DFT results

HSE12s gives an isolated sheet of NpO2F2 (neptunyl difluoride) (R-3m) (2-layer-thick film) an electron affinity (EA) of 5.86 eV.
HSE06 predicts that the (110) face of La2OSe2 (Cmc2_1) (film thickness 12.0 Å) has an electron affinity (EA) of 3.18 eV.
rMS-RPBEl predicts that the (11-20) face of CrF6Rb (R-3) (film thickness 7.5 Å) has an electron affinity (EA) of 7.18 eV.
PBEsol gives the (010) face of CGeSi2 (Cm) (film thickness 8.3 Å) an electron affinity (EA) of 4.44 eV.
r2SCAN+D3(BJ) gives a sheet of ZrSe2 (P63mc) (4 layers) (remark: doubtful) an electron affinity (EA) of 5.33 eV. When ZrSe2 (P-3m1) is measured, the electron affinity is 5.02 eV ((001) face, photoemission threshold minus known band gap).
PBEsol predicts that the (11-20) face of HKNaP (P3m1) (film thickness 14.9 Å) has an electron affinity (EA) of 1.94 eV.
LDA predicts that an isolated sheet of AsITe (P2_1/m) (2-layer-thick film) has an electron affinity (EA) of 4.40 eV.
HSE06 gives the (110) surface of CaPtP (Pmc21) (3.8 Å film) an electron affinity (EA) of 1.85 eV.
HISS gives a neutral I vacancy (next to 3 Sr) in a sheet of Sr2CaI6 (45-atom cell) (remark: doubtful) an electron affinity (EA) of 2.76 eV.
HSE06 predicts that the (100) face of BaFS (C2/m) (film thickness 8.8 Å) has an electron affinity (EA) of 1.01 eV.
HSE06 predicts that the (001) surface of K2NiF4 (I4/mmm) (13.0 Å film) (remark: not the ground state; doubtful) has an electron affinity (EA) of 0.57 eV.
HSE06 predicts that the (010) face of Al2As4Ga3P (Cm) (film thickness 6.0 Å) has an electron affinity (EA) of 4.75 eV.